Bi1 O9 Sm1 W2 (space group No. 62) by PBE+D3 => volume 14.3 Å³ per atom; vs expt.: volume 14.09 Å³/atom (293 K, diffraction)
Ru3 Sn7 (space group No. 229) by B3LYP => volume 21.6 Å³ per atom; vs expt.: volume 20.46 Å³/atom (293 K, diffraction)
B21 W5 (space group No. 176) by rVV10 => volume 8.7 Å³ per atom
A15 Nb3Al by LDA => volume 16.6 Å³ per atom
Ba5 In4 S7 Te4 (space group No. 44) by RPBE => volume 34.6 Å³ per atom; vs expt.: volume 31.43 Å³/atom (293 K, diffraction)
Gd1 Pd1 (space group No. 63) by vdW-DF3-opt2 => volume 22.6 Å³ per atom; vs expt.: volume 22.41 Å³/atom (diffraction)
Ag1 Ti2 (space group No. 139) by BEEF-vdW => volume 17.6 Å³ per atom
CsCl-type ScPt by MS2 => volume 17.5 Å³ per atom; vs expt.: volume 17.45 Å³/atom (diffraction)
Cl3 Sc1 (space group No. 148) by HSEsol => volume 27.8 Å³ per atom; vs expt.: volume 26.11 Å³/atom (293 K, diffraction)
orthorhombic YFeO3 by HSE06 => volume 11.2 Å³ per atom; vs expt.: volume 11.19 Å³/atom (diffraction)
Au2 Tm1 (space group No. 139) by optB88-vdW => volume 20.4 Å³ per atom; vs expt.: volume 19.69 Å³/atom (diffraction)
Sn3 Y5 (space group No. 193) by vdW-DF3-opt2 => volume 27.9 Å³ per atom; vs expt.: volume 28.03 Å³/atom (diffraction)